Computed values

At the PBEsol level, MnTe in F-43m (at 3 GPa) shows a N(E) within ~0.2 eV of E_F of 0.734 states/eV per atom, a Fermi-surface average of v_F of 2.999 10⁵ m/s, a spin polarization near the Fermi level of -42.36 % and a largest on-site spin moment of 4.008 μ_B. Experiment gives MnTe (P63/mmc) at ambient pressure an ordered moment of 4.62 μB (single crystal, for Mn, 2 K, single-crystal neutron diffraction).

At the MACE-MPA-0 (machine-learned potential) level, an ultrathin sheet of AgBiPCl (both in-plane lattice constants changed by +1%) (remark: without LO-TO splitting) shows an ω_max(Γ) of 250 cm-1.